Calculated properties

DFT (LDA) gives YAG (Y3Al5O12) (Ia-3d) (remark: of the electrons alone, at long wavelengths) an index of refraction (n) of 1.91 and a refractive index anisotropy (Δn) of 0.000. Measurements on it find a refractive index of 1.81 (garnet, at 1064 nm).
MS2 gives CoPS3 (cobalt phosphorus trisulfide) (C2/m, no. 12) a calculated smallest direct gap of 0.72 eV.
DFT-PBE predicts that Ag2WO4 (Pnn2) has a formation energy per atom of -1.25 eV atom⁻¹. In experiments on Ag2WO4 (phase not stated), the formation enthalpy is -221.2 kcal/mol (298 K).
BEEF-vdW gives C-type lutetium(III) oxide a shear modulus of a randomly oriented polycrystal of 68.7 GPa, a polycrystalline Young's modulus E of 178 GPa, an isotropic Poisson's ratio of 0.295, a C11 of 224 GPa, a C12 of 106 GPa and a C13 of 106 GPa. Experiment gives it a shear modulus of 69.31 GPa (Mn2O3 type, polycrystal, 293 K, 96% dense, resonance), a Young's modulus of 178 GPa (ceramic) and a Poisson's ratio of 0.287 (polycrystal, 95.7% dense, 293 K, sonic resonance).
B3LYP predicts that alpha-indium(I) chloride (remark: it relaxed far from the starting structure) has a calculated E_g of 3.68 eV.
PBE0 predicts that zinc-blende cadmium selenide (F-43m, no. 216) has a calculated smallest direct gap of 2.08 eV. As measured, CdSe (F-43m) has a band gap of 1.7 eV (zincblende, 300 K).
r²SCAN+rVV10 predicts that monoclinic Cu2GeS3 (Cc) has a longitudinal wave velocity v_l of 5.46 km s⁻¹, a shear-wave speed of 2.85 km s⁻¹ and a Debye temperature θ_D of 358 K. In the lab, it shows a longitudinal speed of sound of 5.66 km/s (298 K, ultrasonic) and a Debye temperature of 254 K (300 K).
RPBE predicts that alpha-bismuth trioxide (P21/c, no. 14) has a calculated E_g of 2.56 eV. When it is measured, the band gap is 2.85 eV (α, monoclinic).
DFT-r2SCAN gives B32 lithium aluminide an a-axis lattice constant of 6.341 angstrom. As measured, it has a = 6.37 Å (δ, cubic).
optB86b-vdW gives alpha-strontium orthophosphate (R-3m, no. 166) a calculated E_g of 5.67 eV.
DFT-PBE predicts that NaBH4 (sodium tetrahydroborate) (P42/nmc, no. 137) has an a-axis lattice constant of 4.360 angstrom and a unit cell dimension c of 5.892 angstrom. In experiments on it, a = 4.332 Å (low-temperature tetragonal, below 190 K, X-ray diffraction).
DFT-PBE gives hexagonal Laves phase zirconium dialuminide a formation energy per atom of -0.54 eV atom⁻¹. When it is measured, the formation enthalpy is -168.9 kJ/mol (C14 Laves, MgZn2 type (hP12), 298 K, solution calorimetry in liquid Al).
HSEsol predicts that orthorhombic YFeO3 (Pnma) has an ε(0) of 24.8.
r²SCAN+D4 gives A15 trimolybdenum silicide (Pm-3n, no. 223) a B_0 of 271 GPa.
r²SCAN+rVV10 gives orthorhombic cobalt monophosphide a C33 of 335 GPa, a C44 of 111 GPa and a C66 of 126 GPa.
optB88-vdW predicts that scandium chromium oxide (Sc3CrO6) (R-3, no. 148) has an average volume per atom of 11.4 Å³ per atom.
DFT (LDA) predicts that cerium copper silicide (CeCu2Si2) (I4/mmm, no. 139) has an average volume per atom of 15.4 Å³ per atom. Measurements on CeCu2Si2 (I4/mmm) find a volume of 16.59 Å³/atom (198 K, diffraction).
HSEsol predicts that BiPS4 (Ibca) has an a-axis lattice constant of 10.978 angstrom, a b-axis length of 10.583 angstrom and a unit cell dimension c of 19.458 angstrom. Experiment gives it a = 10.601, b = 11.112, c = 19.661 Å (diffraction, on the paper's own axes).
DFT-r2SCAN gives chalcopyrite zinc silicon phosphide (I-42d, no. 122) an a-axis lattice constant of 5.377 angstrom and a unit cell dimension c of 10.459 angstrom. As measured, it has a = 5.399 Å.
HSE06+D3 predicts that Magnéli phase V5O9 (P-1) has a calculated E_g of 1.35 eV. Experimentally, it has a band gap of 0.2 eV.
BEEF-vdW gives Ba4Ga4SnSe12 (P-421c) a formation energy per atom of -1.22 eV atom⁻¹.
HSEsol gives chromium carbide (Cr23C6) (Fm-3m, no. 225) a formation energy per atom of 0.16 eV atom⁻¹. Experimentally, it has a formation enthalpy of -87.2 kcal/mol (298 K).
DFT-r2SCAN gives AlB2-type manganese diboride an average volume per atom of 7.9 Å³ per atom. When it is measured, the volume is 7.93 Å³/atom (diffraction).
DFT-r2SCAN predicts that zinc-blende beryllium selenide (F-43m, no. 216) has a formation energy per atom of -0.94 eV atom⁻¹.